Computed values

Crystal  Symmetry  System  experimental value  Theory  Remark  Result
L12 Fe<sub>3</sub>Ge  -  -0.8% biaxial strain parallel to (001)  unstrained Fe3Ge (Pm-3m): ordered moment 2.2 μB (for Fe, magnetization and Mossbauer spectroscopy)  PBEsol  -  mean density of states in a window of roughly ±0.2 eV centred on E<sub>F</sub> 0.769 states/eV per atom; average Fermi velocity 2.374 10⁵ m/s; spin polarization near E<sub>F</sub> -63.53 %; maximum site-projected spin moment 2.161 μ_B; elastic strain energy 0.814 meV/atom; half-trace of the in-plane stress tensor (compression negative) -1.511 GPa
Ta<sub>2</sub>Nb<sub>7</sub>  C2/m  -  -  r2SCAN+SOC  -  mean density of states in a window of roughly ±0.2 eV centred on E<sub>F</sub> 1.400 states/eV per atom
NbTiGe  I4/mmm  in the unit cell of NbNiGe  -  PBEsol  -  mean density of states in a window of roughly ±0.2 eV centred on E<sub>F</sub> 0.756 states/eV per atom; unscreened plasma energy averaged over polarisation directions 3.960 eV; in-plane Drude plasma frequency 4.046 eV; free-carrier plasma energy in the c direction 3.780 eV; ρ × λ (directional average) 11.27 10⁻¹⁶ Ω m²; (ρλ)_ab 10.80 10⁻¹⁶ Ω m²
LaZrPd<sub>2</sub>Sb<sub>2</sub>  P-3m1  -  -  r2SCAN  -  mean density of states in a window of roughly ±0.2 eV centred on E<sub>F</sub> 0.518 states/eV per atom
SrIrCuZn  R3m  -  -  HSE06  -  mean density of states in a window of roughly ±0.2 eV centred on E<sub>F</sub> 0.317 states/eV per atom; average Fermi velocity 6.158 10⁵ m/s
SrCd<sub>2</sub>Bi<sub>2</sub>  P-3m1  -  -  r2SCAN+SOC  -  mean density of states in a window of roughly ±0.2 eV centred on E<sub>F</sub> 0.053 states/eV per atom
Cu3Ti-type Cu<sub>3</sub>Sn  -  (010) in-plane biaxial strain of -3.6%, no out-of-plane cell relaxation  -  r2SCAN  -  mean density of states in a window of roughly ±0.2 eV centred on E<sub>F</sub> 0.234 states/eV per atom; elastic strain energy 35.95 meV/atom; half-trace of the in-plane stress tensor (compression negative) -12.63 GPa
TiPtZn  P-3m1  -  -  HSE06  -  mean density of states in a window of roughly ±0.2 eV centred on E<sub>F</sub> 0.293 states/eV per atom
SrCuGe  P-6m2  -  -  mBEEF  -  mean density of states in a window of roughly ±0.2 eV centred on E<sub>F</sub> 0.517 states/eV per atom; average Fermi velocity 5.606 10⁵ m/s
CrB-type tantalum monoboride  -  +1.5% axial strain along [001] at fixed cross-section  -  PBEsol  -  mean density of states in a window of roughly ±0.2 eV centred on E<sub>F</sub> 0.207 states/eV per atom; average Fermi velocity 6.506 10⁵ m/s; elastic strain energy 4.357 meV/atom; uniaxial normal stress (compression negative) 8.356 GPa
Pb2SiGe3  Cm  on the lattice of Sn2SiGe3  -  r2SCAN  -  mean density of states in a window of roughly ±0.2 eV centred on E<sub>F</sub> 0.058 states/eV per atom
Nb<sub>2</sub>CSi  Imm2  in the unit cell of W<sub>2</sub>CSi  -  vdW-DF2  doubtful: the cells may differ in a second way, such as a distortion that only some of them made, so their differences needn't come from the stated change  mean density of states in a window of roughly ±0.2 eV centred on E<sub>F</sub> 0.530 states/eV per atom; average Fermi velocity 3.245 10⁵ m/s
La<sub>2</sub>Ru<sub>2</sub>GeSi  P4mm  at p = 4 GPa  -  LDA (VWN)  -  mean density of states in a window of roughly ±0.2 eV centred on E<sub>F</sub> 0.753 states/eV per atom
La3LuS4  Cmmm  -  -  r2SCAN  -  mean density of states in a window of roughly ±0.2 eV centred on E<sub>F</sub> 0.487 states/eV per atom
WPd3  I4/mmm  at 2.5 GPa  -  PBEsol  -  mean density of states in a window of roughly ±0.2 eV centred on E<sub>F</sub> 0.646 states/eV per atom; average Fermi velocity 3.972 10⁵ m/s
CrTaF<sub>6</sub>  Fm-3m  -  -  vdW-DF-cx  -  mean density of states in a window of roughly ±0.2 eV centred on E<sub>F</sub> 1.685 states/eV per atom; spin polarization near E<sub>F</sub> 24.89 %; maximum site-projected spin moment 4.158 μ_B